Simulation summary

* ordered WS$_{0.75}$Se$_{1.25}$ (P3m1): PBE+D3(BJ) lattice parameter a 3.229 Å, c 25.04 Å, density 9.008 g/cc, mean nearest-neighbour (NN) spacing 2.472 Å, minimum first-shell distance around W 2.415 Å, distance from tungsten to the furthest atom in its first coordination sphere 2.533 Å
* HfSSe (P2$_1$/m), [001] axis strained uniaxially by -0.8%: PBE+D3(BJ) lattice parameter a 5.980 Å, lattice parameter b 3.666 Å, c 6.273 Å, density 6.994 g/cc, mean nearest-neighbour (NN) spacing 2.570 Å, minimum first-shell distance around Hf 2.529 Å
* Co$_2$RuSi$_6$ (P-3m1), under 20 GPa pressure: PBE lattice parameter a 3.682 Å, c 9.483 Å, density 5.779 g/cc, mean nearest-neighbour (NN) spacing 2.239 Å, minimum first-shell distance around Si 2.189 Å, distance from silicon to the furthest atom in its first coordination sphere 2.613 Å
* TaVSe5 (Pm): PBE+D3(BJ) lattice parameter a 6.391 Å, lattice parameter b 3.758 Å, c 8.451 Å, density 5.433 g/cc, mean nearest-neighbour (NN) spacing 2.317 Å, interaxial angle β in the conventional cell 109.3 °
* BCIn (P6$_3$/mmc): r2SCAN lattice parameter a 2.837 Å, c 10.62 Å, density 6.173 g/cc, mean nearest-neighbour (NN) spacing 2.038 Å
* ordered AlAs$_{0.5}$Sb$_{0.5}$ (P3m1): PBEsol lattice parameter a 4.176 Å, c 6.889 Å, density 4.000 g/cc, mean nearest-neighbour (NN) spacing 2.520 Å, minimum first-shell distance around Sb 2.613 Å, distance from antimony to the furthest atom in its first coordination sphere 2.668 Å
* ordered Si$_{0.25}$Ge$_{0.75}$ (P-4m2), +2.4% equibiaxial strain in (001): PBEsol lattice parameter a 4.073 Å, c 5.500 Å, density 4.476 g/cc, mean nearest-neighbour (NN) spacing 2.448 Å, minimum first-shell distance around Ge 2.439 Å, distance from germanium to the furthest atom in its first coordination sphere 2.476 Å
* 1T-titanium diselenide: PBE+D3(BJ) lattice parameter a 3.482 Å, c 5.856 Å, density 5.558 g/cc, mean nearest-neighbour (NN) spacing 2.541 Å, minimum first-shell distance around Se 2.541 Å, distance from selenium to the furthest atom in its first coordination sphere 2.541 Å; vs measured: a = 3.539, c = 6.008 Å (1T high-temperature phase, single crystal, 300 K, synchrotron single-crystal XRD), density = 5.26 g/cm³ (hexagonal)
* O$_3$Tl$_2$V (Pnma): PBE+U lattice parameter a 12.66 Å, lattice parameter b 3.934 Å, c 10.06 Å
* MoN$_3$W$_2$ (P-6m2): r2SCAN lattice parameter a 2.860 Å, c 8.668 Å, density 13.67 g/cc, mean nearest-neighbour (NN) spacing 2.169 Å
* Pd2Ni2SiGe3 (Pm), +1% biaxial strain in the (001) plane: PBEsol lattice parameter a 5.531 Å, lattice parameter b 3.493 Å, c 5.913 Å, density 8.376 g/cc, mean nearest-neighbour (NN) spacing 2.379 Å, minimum first-shell distance around Pd 2.378 Å
* Ta3Al3C5 (P63/mmc): PBEsol lattice parameter a 3.242 Å, c 26.66 Å, density 9.360 g/cc, mean nearest-neighbour (NN) spacing 2.081 Å, minimum first-shell distance around Al 1.872 Å, distance from aluminum to the furthest atom in its first coordination sphere 2.037 Å
* W3MoGeSi7 (Cm): r2SCAN lattice parameter a 12.47 Å, lattice parameter b 3.225 Å, c 8.488 Å, density 9.312 g/cc, mean nearest-neighbour (NN) spacing 2.587 Å, interaxial angle β in the conventional cell 106.7 °
* stannous sulfate (SnSO$_4$) (Pnma), under 3 GPa pressure: rVV10 lattice parameter a 8.365 Å, lattice parameter b 5.375 Å, c 6.909 Å, density 4.593 g/cc, mean nearest-neighbour (NN) spacing 1.652 Å, minimum first-shell distance around O 1.482 Å; vs measured: SnSO4 (Pnma): a = 8.799, b = 5.319, c = 7.115 Å (diffraction, on the paper's own axes); SnSO4 (Pnma) at ambient pressure: density = 4.15 g/cm³
* Ag$_2$Al$_3$Cu$_3$ (C2/m): r2SCAN lattice parameter a 9.384 Å, lattice parameter b 4.511 Å, c 5.683 Å, density 7.101 g/cc, mean nearest-neighbour (NN) spacing 2.550 Å, interaxial angle β in the conventional cell 108.7 °
* AlB$_7$P$_8$ (Imm2): PBE+D3(BJ) lattice parameter a 3.274 Å, lattice parameter b 27.70 Å, c 5.762 Å, density 2.228 g/cc, mean nearest-neighbour (NN) spacing 1.882 Å